First-principles data

DFT-LDA gives Sr2SnH8 in C2/m, #12 (remark: doubtful: it includes the strain energy of another functional's geometry) a heat of formation of -0.24 eV/atom. HSE06 hybrid DFT predicts that In2O3 in Cmc2_1, #36 has a theoretical E_gap of 2.71 eV. Experiment gives In2O3 (Ia-3) a band gap of 2.6 eV. r2SCAN meta-GGA predicts that Cd3HgZn4S8 in R3m, #160 has an electron effective mass of 0.16 m₀. r2SCAN+SOC predicts that YC in Fm-3m has a mean atomic volume of 16.4 Å³/atom. N12-SX gives ZnTa2O6 in P4_2/mnm, #136 a mean atomic volume of 11.6 Å³/atom. In the lab, ZnTa2O6 (Pbcn) shows a volume of 11.32 Å³/atom (diffraction). PBEsol0 gives SrCaZnP2 in Cmc2_1, #36 (-2% isotropic strain within the (001) plane) a theoretical E_gap of 2.19 eV. r2SCAN+SOC predicts that NaBaCdSb in P4/nmm (remark: doubtful: it includes the strain energy of another functional's geometry) has an energy relative to the F-43m ordering of 141.1 meV atom⁻¹. r2SCAN meta-GGA predicts that Nb3WC2N2 in P3m1 (remark: doubtful: two programs disagree under PBEsol) has an imaginary refractive index (589 nm) of 1.815. CHGNet 0.3.0+D3(BJ) (machine-learned potential) predicts that C14H4S12 in P-1, #2 (remark: doubtful: it relaxed to a cell whose proportions differ from the given one's by over 8%) has a mean atomic volume of 15.8 Å³/atom. In the lab, it shows a volume of 15.67 Å³/atom (292 K, diffraction). r2SCAN+D3(BJ) predicts that HfTiVTe6 in P3m1 (+0.8% biaxial strain in the (0001) plane) has a mean atomic volume of 27.9 Å³/atom. r2SCAN+SOC gives NaAu3VTe4 in P-43m, #215 a total magnetic moment per atom of 0.11 μ_B/atom. PET-OMAD-S (machine-learned potential) predicts that Cu4Ge2SeSTe4 in Cm, #8 has a heat of formation of -0.11 eV/atom. GGA-PBEsol predicts that Li2RaSiSe4 in I-42m, #121 has a theoretical smallest direct gap of 1.908 eV. r2SCAN meta-GGA predicts that monoclinic CaGe2O5 (at 12 GPa) has an a-axis lattice constant of 6.317 Å, a unit-cell edge length b of 8.656 Å, a c-axis lattice parameter of 6.693 Å, a crystal density of 5.184 g cm⁻³, an avg. NN distance rNN of 1.815 Å and a shortest center-to-vertex distance in the Ca coordination polyhedron of 2.262 Å. Experimentally, CaGe2O5 (phase not stated) at ambient pressure has a density of 4.86 g/cm³. r2SCAN meta-GGA gives Ti4Ru6Bi2SbAs in Cm (-1% biaxial strain in the (001) plane) an a-axis lattice constant of 14.15 Å, a unit-cell edge length b of 4.366 Å, a c-axis lattice parameter of 7.710 Å, a crystal density of 10.00 g cm⁻³, an avg. NN distance rNN of 2.561 Å and a shortest center-to-vertex distance in the Sb coordination polyhedron of 2.579 Å. GGA-PBEsol gives Ni2AuIn in F-43m, #216 a mean atomic volume of 14.5 Å³/atom. r2SCAN meta-GGA gives RuPdNi2B2 in Fmm2, #42 (-2.4% isotropic strain within the (010) plane) (remark: doubtful: the average over energy may be far from the value at the Fermi level itself, and can even change the other way) a near-Fermi-level density of states (DOS, window half-width ≈ 0.2 eV) of 0.413 states/eV per atom. GGA-PBEsol predicts that Ba2PBr in R-3m, #166 has a second-order elastic constant C33 of 40.35 GPa, a second-order elastic constant C44 of 19.21 GPa, a polycrystalline Poisson's ratio ν (Hill average) of 0.267, a polycrystalline longitudinal sound velocity of 3.423 km/s, a transverse sound velocity vt of the polycrystalline aggregate of 1.930 km/s and a Debye temperature from elastic wave velocities of 193.8 K. HSE06 hybrid DFT predicts that Fr2TeCl6 in Fm-3m, #225 (+2.4% biaxial (110) strain at constant perpendicular cell length) has an absorption edge at α = 10 μm⁻¹ of 3.830 eV, a reflectivity at 589 nm of 9.595 %, a n(589 nm) of 1.898, an imaginary refractive index (589 nm) of 0.000, a n(193 nm) of 2.126 and an imaginary refractive index (193 nm) of 1.441. rev-vdW-DF2 predicts that ordered Mo0.25W0.75S2 in Imm2, #44 (uniaxial [100] strain of -0.5%) (remark: doubtful) has an electron effective mass of 0.57 m₀. r2SCAN meta-GGA gives ZrNbO4 in I-4m2, #119 a mean atomic volume of 13.8 Å³/atom. r2SCAN+rVV10 predicts that TiSe2 in Pnma, #62 has a heat of formation of -1.25 eV/atom. r2SCAN meta-GGA gives Cd2GeSe4 in I-42m a mean atomic volume of 28.8 Å³/atom. PBEsol+DMFT predicts that TiRuO4 in C2/m, #12 has a max. long-lived d moment (PM state) of 1.548 μB and a largest unscreened (instantaneous) d-shell local moment of 1.983 μB. HSE06 hybrid DFT predicts that LaAgW2O8 in I-4 (+0.5% uniaxial strain along [110]) has a theoretical smallest direct gap of 4.778 eV, an energy difference ΔE with respect to the unstrained lattice of 0.060 meV atom⁻¹ and an axial stress under uniaxial loading (tensile positive) of 0.385 GPa. vdW-DF2 gives KTlBiH in P3m1 a lowest q = 0 optical phonon frequency ν_opt (minus sign if imaginary) of 66.75 1/cm. r2SCANh gives Cu2HgGeTe4 in C2, #5 (remark: doubtful: it includes the strain energy of another functional's geometry) an energy relative to the I-42m ordering of 16.89 meV atom⁻¹. r2SCAN meta-GGA predicts that HHgOF in Pmn21 (remark: doubtful: two programs disagree under PBEsol) has an electron effective mass of 0.33 m₀. r2SCAN meta-GGA predicts that alpha-Ga2O3 has a theoretical smallest direct gap of 3.717 eV. Experiment gives Ga2O3 (R-3c) a smallest direct gap of 5.3 eV (α (corundum)). GGA-PBEsol predicts that Ga6IrTeSe in P-6, #174 (remark: doubtful) has a near-Fermi-level density of states (DOS, window half-width ≈ 0.4 eV) of 0.331 states/eV per atom. HSE06 hybrid DFT gives Na3InCl6 in R3, #146 (at 1 GPa) a theoretical smallest direct gap of 5.226 eV. r2SCAN meta-GGA gives W4SiC in P4/mcc a near-Fermi-level density of states (DOS, window half-width ≈ 0.4 eV) of 0.502 states/eV per atom.